AlVO4 (Cmcm) by PET-OMAD-S+D3(BJ) (machine-learned potential) -> cell volume per atom 10.5 Å³ per atom
Zr6Al2GaC3 (C2/m) by HSE -> cell volume per atom 17.0 Å³ per atom
LaIr2B2N (I4/mmm) by optB88-vdW -> cell volume per atom 13.1 Å³ per atom
AlPbO3 (P-31m) by DFT-LDA -> cell volume per atom 14.1 Å³ per atom
LiBa2CuAs2 (P-6m2, #187) by r²SCAN -> cell volume per atom 26.0 Å³ per atom
Ba2LuTaO6 (Fm-3m) by r2SCAN+rVV10 -> cell volume per atom 14.6 Å³ per atom
GaAlB2N4 (Pm, #6), under biaxial strain of +3% in the (010) plane by r²SCAN -> cell volume per atom 8.6 Å³ per atom
Pt2AuZn3 (P4/mmm, #123), at 4.5 gigapascals by r2SCAN+D3(BJ)-ATM -> cell volume per atom 14.2 Å³ per atom
AuAg4In (P2/m, #10) by HSE -> cell volume per atom 18.3 Å³ per atom
Sr2ZnAl6 (C2/m, #12) by optPBE-vdW -> cell volume per atom 22.2 Å³ per atom
Al5P2AsSb2 (R3m, #160), under biaxial strain of -2% in the (0001) plane by r²SCAN -> cell volume per atom 23.6 Å³ per atom
CsZnAs (C2/m, #12), at 4 gigapascals by r²SCAN -> cell volume per atom 28.5 Å³ per atom
Al2S2Te (I4_1md, #109) by PET-MAD-S 1.6 (machine-learned potential) -> cell volume per atom 25.7 Å³ per atom
Sn2O3 (C2/m), -1% biaxial strain in the (001) plane by rVV10 -> cell volume per atom 15.8 Å³ per atom
Ru2AgGa4 (I4/mmm, #139) by r2SCAN+SOC -> cell volume per atom 15.6 Å³ per atom
Mg2CdZnTe4 (Pmm2, #25) by r²SCAN -> cell volume per atom 32.8 Å³ per atom
FeS (P4/nmm), +2% uniaxial strain along [100] by r2SCAN+D3(BJ) -> cell volume per atom 15.8 Å³ per atom; vs observed: unstrained FeS (P4/nmm): volume = 17.03 Å³/atom (298 K, diffraction)
K5AuO2S (P4/mmm, #123) by GGA-PBEsol -> cell volume per atom 27.0 Å³ per atom
delafossite CuInO2 (R-3m), -1.5% uniaxial strain along [11-20] by HSE -> cell volume per atom 13.6 Å³ per atom; vs observed: unstrained CuInO2 (R-3m): volume = 13.60 Å³/atom (diffraction)
Ca2O2Br2Cl (Cm) by DFT-LDA -> cell volume per atom 21.0 Å³ per atom
KLiTe (P6_3/mmc, #194) by rev-vdW-DF2 -> cell volume per atom 30.5 Å³ per atom; vs observed: KLiTe (P4/nmm): volume = 30.12 Å³/atom (diffraction)
Mg2Pd3Sb (P-3m1, #164), under biaxial strain of -1.2% in the (0001) plane by HSE -> cell volume per atom 16.3 Å³ per atom
VMo2SiC4 (P3m1) by r2SCAN+SOC -> cell volume per atom 11.8 Å³ per atom
BaMn2Sn2 (I4/mmm, #139) by DFT-LDA -> cell volume per atom 23.5 Å³ per atom
PbSn2ZnS4 (Cm, #8), under biaxial strain of +1.5% in the (100) plane by PET-MAD-S 1.6 (machine-learned potential) -> cell volume per atom 26.1 Å³ per atom
NaAg3SiSe4 (P-43m, #215) by GGA-PBEsol -> cell volume per atom 28.5 Å³ per atom
MgNi2Cu3 (P6/mmm, #191) by EAM (force field) -> cell volume per atom 14.6 Å³ per atom
TiTaAl2 (P2/m, #10) by HSE -> cell volume per atom 16.9 Å³ per atom
2H-tungsten telluride, under biaxial strain of +0.8% in the (0001) plane by DFT-LDA -> cell volume per atom 24.3 Å³ per atom
Cu2CdGeS2Te2 (C2) by GGA-PBEsol -> cell volume per atom 23.3 Å³ per atom
Sr2PdAl (R3m, #160) by PET-OMat-S (machine-learned potential) -> cell volume per atom 34.8 Å³ per atom
Na2Li2SSe (P4mm, #99) by GGA-PBEsol -> cell volume per atom 18.6 Å³ per atom